Computed values

- SnWS3Se (space group Imm2): MACE-MPA-0 (machine-learned potential) formation energy -0.4 eV/atom
- 4H-SiC (space group P63mc), Re substituting for Si (site 1 of 2), 1 in 16: HISS computed widest gap near the Fermi level 0.914 eV, computed gap between filled and empty levels 0.000 eV, net spin moment of the cell 1 μB, largest spin moment on one atom 0.601 μB [measured: undoped SiC (4H, P63mc): band gap = 3.26 eV (300 K)]
- ordered W0.5Mo0.5, slab cut parallel to the (100) plane, about 8 Å thick, with niobium in place of the outermost molybdenum: r²SCAN density of states within about 0.2 eV of the Fermi level 0.745 states/eV per atom
- CdBeGe2As4 (space group I-4), Ge(As)^{×} defect, 32-atom host supercell: HSE06 computed widest gap near the Fermi level 0.610 eV, computed gap between filled and empty levels 0.000 eV
- RbMgRhCl6 (space group P312), (11-20) surface, 9.4 Å film: TM electron affinity 5.5 eV
- AlNi6Mo (space group P4/mmm): HSE06 density of states within about 0.4 eV of the Fermi level 0.545 states/eV per atom
- BiPd4Pt4(1 0 0) (space group I4/mmm), 12.7 Å thick layer: PBEsol density of states within about 0.2 eV of the Fermi level 1.193 states/eV per atom
- NbHfSeTe3 (space group Pm), Nb(Te)^{×} defect (site 2 of 3), 24-atom host supercell: HSE06+D3(BJ) density of states within about 0.4 eV of the Fermi level 0.325 states/eV per atom
- MnCaCl6 (space group C2), two-dimensional structure, 2-layer: LDA electron affinity 6.6 eV
- Sc4CoCu3 (space group P4/mmm): r²SCAN magnetic moment 0.1 μB/atom
- Fe2MnTi3 (space group P4/mmm): HSE06 density of states within about 0.4 eV of the Fermi level 0.276 states/eV per atom, spin polarisation near the Fermi level -47.27 %, largest spin moment on one atom 1.207 μB
- Pt2S3Se (space group C2/m): r²SCAN+D3(BJ) volume 21 Å³/atom
- trirutile-type Ta2NiO6: HSE06 computed widest gap near the Fermi level 4.219 eV, computed gap between filled and empty levels 4.219 eV, largest spin moment on one atom 1.735 μB [measured: ordered moment = 1.6 μB (for Ni, 1.5 K, neutron powder diffraction)]
- Zr6C2O (space group Pnnm): r²SCAN computed band gap 0.0 eV
- WZnCd2O6 (space group P21/c): HSE06 lattice constant a 5.364 Å, lattice constant b 5.497 Å, lattice constant c 9.457 Å, density 8.231 g/cm³, mean distance to the nearest neighbour 1.998 Å, β of the conventional cell 124.4 °
- La3Si2C2(1 0 0) (space group I4/mmm), 7.6 Å thick layer: HSE06 density of states within about 0.2 eV of the Fermi level 0.594 states/eV per atom
- Hg2PoTe (space group P4/mmm): r²SCAN+SOC density of states within about 0.4 eV of the Fermi level 0.532 states/eV per atom
- TiCaGeO5 (space group C2/c), vanadium incorporated on the Ti sublattice, 1/4 substitution: DD-r²SCANH (remark: doubtful) computed widest gap near the Fermi level 4.336 eV
- Sr5N2Se2 (space group C2/m): GLLB-SC hole mass (harmonic mean over directions) 2.036 m_e
- Fe4TiMg (space group F-43m), Ti(Mg)^{×} defect, 24-atom simulation cell, with respect to the elemental phases: r²SCAN (remark: doubtful) formation energy -1.5 eV
- Mg3Pt2PdGa3 (space group P-62m), (10-10) surface, 6.0 Å film: HSE06 (remark: doubtful) work function 3.8 eV
- ordered Sn0.5Ge0.5S0.5Se1.5 (space group Cm), two-dimensional structure, layer number N = 1: rVV10 cleavage energy 0.4 J/m2
- Cs2PoAt6(1 1 1) (space group Fm-3m), 6.9 Å thick layer: optB88-vdW (remark: doubtful: it includes the strain energy of another functional's geometry) surface energy 0.1 J/m2
- HfScGe4(1 1 0) (space group Amm2), 8.0 Å thick layer: vdW-DF3-opt2 (remark: doubtful: it includes the strain energy of another functional's geometry) surface energy 1.5 J/m2